Experiment gives LiI (Fm-3m) a bulk modulus of 18.8 GPa (NaCl type). At the DFT-LDA level, LiI (Fm-3m) shows a bulk modulus of 26 GPa. According to SevenNet-l3i5 (machine-learned potential), TiSiO<sub>4</sub> (No. 65) has a bulk modulus of 222 GPa. According to DFT (PBEsol), GaAl2P3 (P3m1) has a bulk modulus of 86 GPa. According to DFT (PBEsol), Ru3Rh (P-6m2) has a bulk modulus of 333 GPa. When GaAs (F-43m) is measured, the bulk modulus is 76.9 GPa (extrapolated to 0 K). At the DFT (PBEsol) level, ZB GaAs shows a bulk modulus of 70 GPa. According to DFT (PBEsol), Hf<sub>2</sub>CN (No. 123) has a bulk modulus of 274 GPa. At the PET-OMAD-S (machine-learned potential) level, Cs<sub>2</sub>AgSbCl<sub>6</sub> double perovskite shows a bulk modulus of 30 GPa. Measurements on Mg3Bi2 (P-3m1) find a bulk modulus of 38.4 GPa (resonant ultrasound spectroscopy). According to DFT (PBE), alpha-Mg<sub>3</sub>Bi<sub>2</sub> (No. 164) has a bulk modulus of 37 GPa. According to DFT (PBEsol), HfZrCSi (P4/mmm) has a bulk modulus of 161 GPa. According to DFT (PBEsol), CaAlSiH (No. 156) has a bulk modulus of 57 GPa. According to DFT (PBEsol), beta-LuBO<sub>3</sub> has a bulk modulus of 156 GPa. When MgF2 (P42/mnm) is measured, the bulk modulus is 101.9 GPa (298 K, ultrasonic pulse superposition). At the DFT (PBEsol) level, rutile MgF2 (P42/mnm) shows a bulk modulus of 98 GPa.